Simulation summary

We ran HSE06 hybrid DFT on tungsten trisulphide in P4/ncc, No. 130 (remark: doubtful: it relaxed to a cell whose proportions differ from the given one's by over 8%) and found that its volume is 26.8 Å³/atom. We ran DFT (PBEsol) on MgSc2O4 in Cmcm and found that its volume is 10.8 Å³/atom. We ran HISS+SOC on ZrVSn in P4/nmm and found that its volume is 19.1 Å³/atom. We ran DFT (PBEsol) on half-Heusler titanium cobalt antimonide (-3% uniaxial strain along [110]) and found that its volume is 16.2 Å³/atom. We ran r²SCAN-L on CuAgCaSi2 in I-4m2, No. 119 and found that its volume is 17.7 Å³/atom. We ran r²SCAN+rVV10 on CsCl-type ruthenium monoaluminide and found that its volume is 13.2 Å³/atom. Measurements on it find a volume of 13.39 Å³/atom (diffraction). When ordered In0.5Al0.5As0.5Sb0.5 in Pmm2, No. 25 (+2.4% uniaxial strain along [010]) is calculated with r2SCAN meta-GGA, the volume is 28.9 Å³/atom. When AgMg2GaS4 in I-42m is calculated with vdW-DF3-opt2, the volume is 22.1 Å³/atom. We ran r2SCAN meta-GGA on VAuAl in Cmcm and found that its volume is 15.9 Å³/atom. When Ga2SbB2P5 in Cm, No. 8 is calculated with r2SCAN meta-GGA, the volume is 19.4 Å³/atom. We ran HSE06 hybrid DFT on Mg2ZrO4 in C2/m and found that its volume is 12.9 Å³/atom. When InYF6 in Fm-3m, No. 225 is calculated with DFT (PBEsol), the volume is 18.9 Å³/atom.